DFT results

Lu7Ta8SbO32 (C2) by r²SCAN => bulk modulus 141 GPa
BaCuTe2 (P21/c) by r²SCAN => bulk modulus 29 GPa
HfNiAu (I4mm) by r²SCAN => bulk modulus 174 GPa
Fe3GaB (C2/m) by r²SCAN => bulk modulus 164 GPa
Bi3AsSe3 (P21/m) by r²SCAN => bulk modulus 22 GPa
PtGa (P63/mmc) by r²SCAN => bulk modulus 159 GPa
InVO4 (P-1) by r²SCAN => bulk modulus 94 GPa [experiment: InVO4 (CrVO4-type, Cmcm): bulk modulus 69 GPa]
layered perovskite Sr2RuO4 (I4/mmm) by GGA-PBEsol => bulk modulus 152 GPa
In3Te4 (P-3m1) by r²SCAN+rVV10 => bulk modulus 26 GPa
Bi2MgTiO6 (Pc) by r²SCAN+rVV10 => bulk modulus 102 GPa
Y2IrGa3 (Cm) by r²SCAN+rVV10 => bulk modulus 101 GPa
Sr3AlAs3 (Cmce) by GGA-PBEsol => bulk modulus 46 GPa
α-WB by r²SCAN => bulk modulus 362 GPa [experiment: bulk modulus 381 GPa (powder, radial X-ray diffraction in a diamond anvil cell to 36 GPa)]
K2Mo2O7 (P-1) by r²SCAN => bulk modulus 33 GPa
Sr16CuNi15O48 (P-1) by r²SCAN+U => bulk modulus 103 GPa
Pd2Sb (Cmc21) by GGA-PBEsol => bulk modulus 152 GPa
Na6Cd7S10 (Cm) by r²SCAN+rVV10 => bulk modulus 40 GPa
mawbyite (PbFe2(AsO4)2(OH)2) by r²SCAN+U => bulk modulus 95 GPa
DyAsTe (Pnma) by r²SCAN+rVV10 => bulk modulus 74 GPa
CaY7Cr8Te8O48 (P-1) by r²SCAN+U => bulk modulus 156 GPa
Zn4O(AsO4)2 (P21/c) by r²SCAN+rVV10 => bulk modulus 100 GPa
Zr3CuO (Cmcm) by r²SCAN => bulk modulus 150 GPa
Sc2Co5GaB2 (P4/mbm) by r²SCAN => bulk modulus 186 GPa
Er2Zr3Sn4 (P63/mcm) by r²SCAN => bulk modulus 89 GPa